First-principles data

At the PET-OMat-S (machine-learned potential) level, GeNiTiV [Pmn2$_1$] (remark: without LO-TO splitting) shows an ω$_{max}$(Γ) of 310 cm^-1.
According to GGA-PBEsol, CdMgTe2 [P3m1] (-1.6% biaxial strain in the (0001) plane) (remark: without LO-TO splitting) has an ω$_{max}$(Γ) of 253 cm^-1.
At the GGA-PBE level, NbAs [I41md] (+1.2% biaxial strain in the (001) plane) (remark: without LO-TO splitting) shows an ω$_{max}$(Γ) of 252 cm^-1. Experiment gives NbAs (I41md) a highest zone-centre phonon of 268 cm⁻¹ (at room temperature, by Raman spectroscopy, on a single crystal).
According to SevenNet-l3i5 (machine-learned potential), TaMoC2 [Pmm2] (remark: without LO-TO splitting) has an ω$_{max}$(Γ) of 550 cm^-1.
At the PET-MAD-S 1.6 (machine-learned potential) level, Al$_{10}$TaTi$_2$W$_3$ [P4mm] (remark: without LO-TO splitting) shows an ω$_{max}$(Γ) of 375 cm^-1.
At the AM05 level, half-Heusler CuMgSb [F$\bar{4}$3m] ((001) in-plane biaxial strain of -1.5%) (remark: without LO-TO splitting) shows an ω$_{max}$(Γ) of 231 cm^-1.
At the LDA level, cubic CsF$_3$Pb [Pm$\bar{3}$m] ((001) in-plane biaxial strain of -2%) (remark: without LO-TO splitting) shows an ω$_{max}$(Γ) of 307 cm^-1.
At the GGA-PBE level, CsCl-type RuSi [Pm-3m] (remark: without LO-TO splitting) shows an ω$_{max}$(Γ) of 219 cm^-1.
According to GGA-PBEsol, GaInPSb [P3m1] (remark: without LO-TO splitting) has an ω$_{max}$(Γ) of 329 cm^-1.
At the GGA-PBE level, AuAg2Sn [Fm-3m] (on the lattice of LiAg2Sn) (remark: without LO-TO splitting) shows an ω$_{max}$(Γ) of 148 cm^-1.
At the optB88-vdW level, Ge$_3$Sb$_4$ [Fd$\bar{3}$m] (remark: without LO-TO splitting) shows an ω$_{max}$(Γ) of 166 cm^-1.
According to GGA-PBEsol, CoSiV [F$\bar{4}$3m] ((001) in-plane biaxial strain of +3%) (remark: without LO-TO splitting) has an ω$_{max}$(Γ) of 377 cm^-1.
According to SevenNet-l3i5 (machine-learned potential), hexagonal close-packed Os ((11$\bar{2}$0) in-plane biaxial strain of +1%) (remark: without LO-TO splitting) has an ω$_{max}$(Γ) of 185 cm^-1.
At the GGA-PBEsol level, an ultrathin sheet of Se$_2$W (in-plane strain: +2%, biaxial) (remark: without LO-TO splitting) shows an ω$_{max}$(Γ) of 303 cm^-1.
At the PET-OMat-S (machine-learned potential) level, BaO$_6$SrV$_2$ [P4/mmm] (remark: without LO-TO splitting) shows an ω$_{max}$(Γ) of 496 cm^-1.
According to MACE-MPA-0 (machine-learned potential), SnHfSi2O8 [Cmmm] (remark: without LO-TO splitting) has an ω$_{max}$(Γ) of 842 cm^-1.
At the GGA-PBEsol level, Mo$_3$Ti [R$\bar{3}$m] (remark: without LO-TO splitting) shows an ω$_{max}$(Γ) of 281 cm^-1.
According to PBEsol+SOC, ThAs [Pm-3m] (remark: without LO-TO splitting) has an ω$_{max}$(Γ) of 146 cm^-1.
At the PBE+D3(BJ) level, Mo$_2$S$_3$Se$_5$W$_2$ [P3m1] (under an applied pressure of 4 GPa) (remark: without LO-TO splitting) shows an ω$_{max}$(Γ) of 446 cm^-1.
According to PET-MAD-S 1.6+D3(BJ) (machine-learned potential), AuBiCl4 [C2/m] (remark: without LO-TO splitting) has an ω$_{max}$(Γ) of 254 cm^-1.
At the SevenNet-0 (machine-learned potential) level, SmLa [P4/mmm] (remark: without LO-TO splitting) shows an ω$_{max}$(Γ) of 67 cm^-1.
At the GGA-PBEsol level, tetragonal HfNbO6Sr2 [#123] (remark: without LO-TO splitting) shows an ω$_{max}$(Γ) of 750 cm^-1.
According to LDA, rock-salt VC [Fm-3m] (at 3 GPa) (remark: without LO-TO splitting) has an ω$_{max}$(Γ) of 595 cm^-1.
At the PET-OMat-S (machine-learned potential) level, MgReS4 [P2/m] (remark: without LO-TO splitting) shows an ω$_{max}$(Γ) of 358 cm^-1.
According to GGA-PBEsol, Heusler MgNi2In [Fm-3m] (remark: without LO-TO splitting) has an ω$_{max}$(Γ) of 279 cm^-1.
According to GGA-PBEsol, O$_6$SnSr$_2$Ti [I4/m] (remark: without LO-TO splitting) has an ω$_{max}$(Γ) of 784 cm^-1.
At the GGA-PBEsol level, La$_2$O$_7$Ti$_2$ pyrochlore ((001) in-plane biaxial strain of +1%) (remark: without LO-TO splitting) shows an ω$_{max}$(Γ) of 707 cm^-1.
At the PET-OMAD-S+D3(BJ) (machine-learned potential) level, In$_2$SSe [P3m1] (under an applied pressure of 1.5 GPa) (remark: without LO-TO splitting) shows an ω$_{max}$(Γ) of 298 cm^-1.
At the r²SCAN+D4 level, α-H$_2$LiN [I$\bar{4}$] (remark: without LO-TO splitting) shows an ω$_{max}$(Γ) of 3511 cm^-1. In experiments on it, the highest zone-centre phonon is 3332 cm⁻¹ (asymmetric N-H stretch).
According to LDA, CdCl2-type NiCl2 [R-3m] (remark: without LO-TO splitting) has an ω$_{max}$(Γ) of 277 cm^-1.
According to RPBE, MgN$_2$Si [P3m1] ((0001) in-plane biaxial strain of +0.5%) (remark: without LO-TO splitting) has an ω$_{max}$(Γ) of 1010 cm^-1. Experimentally, unstrained MgN2Si (wurtzite-derived orthorhombic, Pna21) has a highest zone-centre phonon of 1026 cm⁻¹ (powder, Raman).
At the GGA-PBEsol level, zinc-blende AsGa ((110) in-plane biaxial strain of +2%) (remark: without LO-TO splitting) shows an ω$_{max}$(Γ) of 258 cm^-1. Experimentally, unstrained AsGa (F-43m) has a highest zone-centre phonon of 269 cm⁻¹ (far-infrared ellipsometry).